Simulation summary

[PBE+D3(BJ)] tetragonal tin(II) oxide, started as P4/nmm: density of electronic states g(E) within roughly 0.4 eV on either side of the Fermi level = 0.044 states/eV per atom, polycrystalline shear modulus in the Voigt-Reuss-Hill approximation = 25.84 GPa, Young's modulus E in the Hill approximation = 64.19 GPa, stiffness matrix element C11 = 93.26 GPa, stiffness matrix element C12 = 82.70 GPa, stiffness matrix element C13 = 13.90 GPa
[PET-OMAD-S (machine-learned potential)] Sn3Ag7Au2 [Amm2, #38] (remark: without LO-TO splitting): highest optical phonon frequency at Γ = 162 cm⁻¹
[HSE06@PBE] W2ZnMgO8 [P2, #3]: calculated band-gap energy = 4.94 eV
[LDA] Zn2MgO3 [Cm, #8], -1.5% biaxial strain in the (001) plane: largest Mg–ligand distance in the first coordination shell = 1.946 angstrom, out-of-plane strain normal to (001) = 1.749 %
[r2SCAN] Al2LuScO6 [I-42m, #121]: mean atomic volume = 9.6 Å³ per atom
[PBEsol] ZnNiLa2O6 [R-3, #148], +3% uniaxial strain along [0001] (remark: without LO-TO splitting): highest optical phonon frequency at Γ = 641 cm⁻¹
[HSEsol] Ge2Sb2SeTe4 [Cm, #8] (remark: doubtful: the gap is so narrow that the bands may be crossed or inverted): calculated band-gap energy = 0.07 eV; vs experiment: Ge2Sb2SeTe4 (alloy, R-3m): band gap 0.59 eV (film, FTIR reflectance and ellipsometry)
[PBEsol] niobium-three-tin [Pm-3m, #221], -1.5% biaxial strain in the (111) plane: density of electronic states g(E) within roughly 0.2 eV on either side of the Fermi level = 0.999 states/eV per atom, average electron speed at the Fermi level = 3.074 10⁵ m/s
[rev-vdW-DF2] SnReS4 [P3m1], at 1.5 GPa: mean atomic volume = 19.8 Å³ per atom
[PET-OMat-S (machine-learned potential)] AgLiCl2 [P4/mmm, #123]: stiffness matrix element C44 = 11.95 GPa
[PBE] Mo3WO12 [Pm, #6], +1.5% biaxial strain in the (001) plane, other dimensions held: calculated direct gap E_g,dir = 2.366 eV
[PBEsol] ZnCd2Te3 [Imm2, #44], -3% biaxial strain in the (010) plane: largest Zn–ligand distance in the first coordination shell = 2.615 angstrom, out-of-plane strain normal to (010) = 2.833 %
[LDA (VWN)] MoRhIr2 [P3m1], on the lattice of MoRhCo2: density of electronic states g(E) within roughly 0.2 eV on either side of the Fermi level = 0.731 states/eV per atom, average electron speed at the Fermi level = 5.362 10⁵ m/s
[GFN1-xTB (tight binding)] Mo3WS8 [P-6m2, #187], -0.75% uniaxial strain along [11-20]: effective mass of electrons = 0.92 m₀
[rVV10] TaCoSe2Te2 [P-6m2, #187]: D_calc = 7.680 g cm⁻³, avg. NN distance r_NN = 2.614 angstrom, lattice constant a = 3.573 angstrom, c-axis length = 12.77 angstrom, average nearest-neighbor distance at the 6-coordinate Co site = 2.578 angstrom
[AM05] TiHf3B4 [Cmmm, #65]: calculated band-gap energy = 0.00 eV